Calculated properties

We ran DFT (LDA) on trigonal ZnMn3Te4 (P-3m1) and found that its net magnetic moment μ is 1.44 μB/atom.
We ran MS2 on tetragonal SRO (I4/mcm) and found that its net magnetic moment μ is 0.40 μB/atom. When SrRuO3 (orthorhombic perovskite, Pnma) is measured, the saturation moment per atom is 0.32 μB (single crystal, magnetization).
When tetragonal iron (I4/mmm) (+2.4% biaxial strain parallel to (001), zero out-of-plane strain) is calculated with DFT-PBE, the net magnetic moment μ is 0.00 μB/atom. Experiment gives Fe (bct, I4/mmm) a saturation moment per atom of 2.2 μB (40 K, 0.8 nm film on MgO(001), Au capped, polarised neutron reflection).
We ran DFT-PBEsol on orthorhombic MnCoB2 (Pmn21) and found that its net magnetic moment μ is 0.46 μB/atom. Measurements on Co0.5Mn0.5B (alloy, Pnma) find a saturation moment per atom of 0.4245 μB (VSM).
When tetragonal TiVO4 (I-4m2) is calculated with DFT-PBEsol, the net magnetic moment μ is 0.16 μB/atom.
When trigonal WVSTe3 (P3m1) is calculated with DFT-PBE, the net magnetic moment μ is 0.16 μB/atom.
When trigonal Hf3Mo2CrN6 (P3m1) is calculated with PW91 (remark: not the ground state), the net magnetic moment μ is 0.18 μB/atom.
When monoclinic Mn2P2S3Se3 (Cm) ((001) in-plane biaxial strain of -0.5%) is calculated with rev-vdW-DF2, the net magnetic moment μ is 0.00 μB/atom.
We ran mBJ on InSbNi2O6 (R3) and found that its net magnetic moment μ is 0.00 μB/atom.
We ran LAK on orthorhombic TaVSe5 (Pmc21) and found that its net magnetic moment μ is 0.10 μB/atom.
When monoclinic CdCo3O4 (Pm) is calculated with DFT-PBEsol (remark: not the ground state), the net magnetic moment μ is 1.10 μB/atom.
We ran DFT-PBE on SrCeNiO4 (I4mm) and found that its net magnetic moment μ is 0.14 μB/atom.
We ran PBE+rVV10L on cubic Mn6IrFeN2 (Fm-3m) and found that its net magnetic moment μ is 0.51 μB/atom.
When MnPtAgSn (F-43m) is calculated with DFT-PBE, the net magnetic moment μ is 1.02 μB/atom.
We ran DFT (LDA) on tetragonal RbCuScN2 (P-4m2) and found that its net magnetic moment μ is 0.00 μB/atom.
We ran DFT-PBE on trigonal Fe3CoPd2 (P3m1) (lattice fixed to that of Fe3CoMn2) and found that its net magnetic moment μ is 0.36 μB/atom.